Calculated properties

When a (001)-oriented slab of Rb2CaH4 (about 15 Å thick) is calculated with r2SCAN, the calculated smallest direct gap is 3.692 eV.
We ran SevenNet-l3i5 (machine-learned potential) on the (0001) surface of rhombohedral Fe4Co (#166) (12.3 Å film) and found that its surface energy is 2.29 J/m2.
When the (1 1 0) surface of orthorhombic Ti2ZnSn (#47) (4.7 Å film) is calculated with r2SCAN, the density of states within about 0.2 eV of the Fermi level is 1.141 states/eV per atom.
We ran LDA+SOC on Sb replacing Te (SbTe) (next to 3 W) in hexagonal SnWTe4 (#187) (25% Sb) and found that its density of states within about 0.4 eV of the Fermi level is 0.704 states/eV per atom.
When MoS2 (P63/mmc) is measured, the electron affinity is 4 eV. We ran PBEsol on a 2D slab of 3R-moly disulfide (#160) (2 layers) (remark: doubtful) and found that its electron affinity is 4.26 eV.
When Zn replacing In (ZnIn) (site 6 of 6) in monoclinic In6P5Sb (#6) (1 in 12) is calculated with PET-MAD-S 1.6 (machine-learned potential), the substitution energy is 0.32 eV.
When neutral interstitial O (O_{i}) in tetragonal Al2Pd3 (#139) (25-atom cell, Al-rich) is calculated with PBEsol (remark: doubtful: it includes the strain energy of another functional's geometry), the formation energy is -1.61 eV.
When SrTiO3 (Pm-3m) is measured, the electron affinity is 3.9 eV. We ran HSE06 on the (1 0 0) surface of antiferrodistortive strontium titanium trioxide (8.2 Å film) and found that its electron affinity is 3.16 eV.
When Bi2TeSe2 (R-3m) is measured, the formation enthalpy is -128 kJ/mol. When monoclinic Bi2TeSe2 (#12) is calculated with PBE+D3(BJ), the formation energy is -0.34 eV/atom.
When the (11-20) surface of trigonal AuGaTe2 (#156) (6.6 Å film) is calculated with LDA, the electron affinity is 4.94 eV.
We ran PBEsol on rhombohedral SnSiGe2 (#160) and found that its lattice constant a is 4.121 Å and its lattice constant c is 20.26 Å.
We ran LDA on Ta replacing vanadium (Ta_{V}) in C15 ZrV2 (#227) (1 in 16) (remark: doubtful) and found that its density of states within about 0.4 eV of the Fermi level is 1.755 states/eV per atom.
As measured, CuSbS2 (Pnma) has a volume of 20.70 Å³/atom (diffraction). We ran PET-MAD-S 1.6 (machine-learned potential) on chalcostibite copper antimony disulphide and found that its volume is 20.9 Å³/atom.
When a neutral Al vacancy in wurtzite AlN (P63mc) (under +2.4% of biaxial strain in the (0001) plane, 48-atom cell) is calculated with PBE+D3(BJ), the net spin moment of the cell is 3 μB and the largest spin moment on one atom is 0.416 μB.
We ran PBEsol on a neutral Ag-on-Cu antisite (AgCu) in orthorhombic AgCu2Sn (#63) (32-atom cell) and found that its mean outward shift of the defect site's first shell of neighbours is 0.040 Å and its largest shift of a host atom is 0.083 Å.
When the (11-20) surface of trigonal ScGaAlN3 (#156) (6.4 Å film) is calculated with r2SCAN, the surface energy is 1.70 J/m2.
We ran PBEsol on Zn replacing Ag (ZnAg) (site 3 of 3) in dyscrasite (Ag3Sb) (#25) (1 in 24) and found that its density of states within about 0.4 eV of the Fermi level is 0.259 states/eV per atom.
We ran PBE+D3(BJ) on a 2D slab of rhombohedral BiSbTe3 (#160) (2 layers) (remark: doubtful) and found that its electron affinity is 4.32 eV.
When the (11-20) surface of Zr4C3N (R-3m) (8.3 Å film) is calculated with PBE, the work function is 3.32 eV.
When Ga replacing Al (GaAl) in zinc-blende aluminium arsenide (#216) (1 in 27) is calculated with WC (remark: doubtful: it includes the strain energy of another functional's geometry), the substitution energy is 0.33 eV.
When monoclinic Sc4In2Al3GaN10 (#8) is calculated with SevenNet-l3i5 (machine-learned potential), the bulk modulus is 203 GPa.
When In replacing Ge (InGe) in orthorhombic GeSiO4 (#20) (1 in 4) is calculated with PBE+D3(BJ) (remark: doubtful: it includes the strain energy of another functional's geometry), the substitution energy is 3.36 eV.
When monoclinic Sc4AlInN6 (#8) is calculated with B3LYP (remark: doubtful: it includes the strain energy of another functional's geometry), the energy of mixing from Sc2InN3 and Sc2AlN3 in the C2/m structure is 1.281 meV/atom.
We ran r2SCAN on the (1 0 0) surface of orthorhombic MgZn2Te3 (#44) (4.4 Å film) and found that its ionization potential is 5.80 eV.